Simulation summary

PET-OMat-S (machine-learned potential) run on trigonal PbGe11 (space group P3m1), neutral V_Ge (site 3 of 11), in the germanium-rich limit, using a cell of 48 atoms finished: ΔE_f = 0.08 eV
PBE run on tetragonal HfSi4C5(100) slab (space group I-4), 14.1 Å thin film (remark: doubtful: it includes the strain energy of another functional's geometry) finished: E_surf = 3.41 J/m2
r2SCAN+rVV10 run on alpha-tin monoxide finished: volume = 17.2 Å³ per atom; vs experiment: volume = 18.13 Å³/atom (296 K, diffraction)
PBEsol+D3(BJ) run on periclase (magnesium oxide), (110) facet, 18.0 Å thin film finished: theoretical minimum direct band gap = 2.121 eV; vs experiment: bulk MgO (rock-salt, Fm-3m): band gap = 7.8 eV (approximate)
LDA run on orthorhombic TiTaAl6 (space group Cmmm), neutral V_Al (site 2 of 3), biaxial ε_∥ = +1.5% on (001) ≡ {110}_tet, 32 atoms/cell finished: electronic DOS in a window of about ±0.4 eV centered on the Fermi energy = 0.440 states/eV per atom
PBEsol run on tetragonal InGaSe2 (space group I4/mcm) finished: formation enthalpy = -0.47 eV per atom
EAM (force field) run on rhombohedral Pt3Pd2 (space group R-3m) finished: volume = 14.8 Å³ per atom
Stillinger-Weber (force field) run on trigonal CdHgZnS3 (space group P3m1) finished: incompressibility = 77 GPa
PET-OMat-S+D3(BJ) (machine-learned potential) run on rhombohedral MnBiSbTe4 (space group R3m), atomically thin sheet, 1 monolayer finished: formation enthalpy = -0.12 eV per atom
PBE run on D023-ZrGa3 (space group I4/mmm), (100) surface, 4.0 Å film finished: workfunction = 3.89 eV
PBEsol run on PtNiGe2 (space group P21/c), (010) surface, 8.9 Å film finished: E_surf = 1.31 J/m2
PBE0@PBE run on Hg2Zn3S5, (11-20)-oriented film, approximately 8 Å thick, indexed in the ordered unit cell, with Te on the outermost S sites finished: EA = 3.40 eV
PBE run on triclinic Ga4Te3SSe2 (space group P1) finished: effective mass of electrons = 0.17 m0
r²SCAN run on CsNC (space group Amm2), (010) surface, 8.6 Å film finished: mean nearest-neighbour distance = 1.865 Å, film thickness measured between the outermost atomic centers = 5.914 Å, minimum nearest-neighbour distance = 1.170 Å
MACE-MPA-0+D3(BJ) (machine-learned potential) run on trigonal InGa3Te2Se2 (space group P3m1), neutral In_i, vs. pure elements, 32 atoms/cell finished: ΔE_f = 0.94 eV
r²SCAN run on monoclinic MgCdZnO3 (space group P21/m), neutral F_i, 24-atom supercell (remark: doubtful: the cell, or its vacuum, may be too small for this result) finished: greatest distance moved by any host atom = 0.499 Å
PET-OMat-S (machine-learned potential) run on orthorhombic InGaAsSb (space group Pmm2), Al_Ga, site fraction 1/8 finished: substitutional energy = -0.15 eV
PBE+D4 run on Al3N2As, (100)-oriented film, ≈10-Å-thick layer, indices in the ordered crystal's lattice basis finished: EA = 3.87 eV
HSE06@PBE run on rock-salt MgSe (space group Fm-3m), (001) surface, 10.9 Å film finished: VBM depth below vacuum = 5.92 eV
r²SCAN run on h-TiAl2(100) slab, 9.8 Å thin film finished: E_surf = 1.89 J/m2
PBEsol run on monoclinic InAlPAs (space group Cm) finished: volume = 24.1 Å³ per atom
PBE run on rhombohedral CoNiSi4(11-20) slab (space group R-3m), 7.5 Å thin film finished: electronic DOS in a window of about ±0.2 eV centered on the Fermi energy = 0.388 states/eV per atom
PET-OMat-S (machine-learned potential) run on KNaI2 (space group R-3m), (11-20) surface, 4.7 Å film finished: E_surf = 0.12 J/m2
PBEsol run on NbMo2 (space group Fmmm), (010) surface, 4.5 Å film finished: E_surf = 2.82 J/m2
HSEsol run on Ge3Si3N8 (space group Pm), neutral Ge vacancy (site 2 of 3), 28-atom cell finished: theoretical max. energy gap near E_F = 2.267 eV, theoretical ε(lowest unoccupied) − ε(highest occupied) = 0.784 eV, total magnetization of the cell = 4 μB, maximum local spin moment = 0.730 μB
rev-vdW-DF2 run on TiS3 (space group P21/m), sheet, 1 layer finished: theoretical energy band gap = 0.31 eV; vs experiment: bulk TiS3 (P21/m): band gap = 0.9 eV (77 K, photocurrent spectroscopy)
r²SCAN run on rhombohedral Mg2InGa3O8 (space group R-3m), neutral V_Mg, 28-atom supercell finished: total magnetization of the cell = 2 μB, maximum local spin moment = 0.441 μB
LDA run on HfSSe, neutral S_Se in a sheet, vs. pure elements, 36 atoms/cell (remark: doubtful: it includes the strain energy of another functional's geometry) finished: ΔE_f = -0.54 eV
PBEsol run on monoclinic CoPtAl2(001) slab (space group P21), 14.2 Å thin film finished: electronic DOS in a window of about ±0.2 eV centered on the Fermi energy = 0.646 states/eV per atom, spin polarization P close to the Fermi level = -12.93 %, maximum local spin moment = 0.554 μB
PBEsol run on hexagonal W3Mo2N5 (space group P-6m2), neutral O_i, 40-atom supercell finished: greatest distance moved by any host atom = 0.324 Å
PBEsol run on Hf3As2S3 (space group P-62m), (10-10) surface, 12.3 Å film finished: workfunction = 4.38 eV
PBE run on cubic Na3LiI4 (space group P-43m), neutral V_Li, 32-atom supercell finished: total magnetization of the cell = 1 μB, maximum local spin moment = 0.094 μB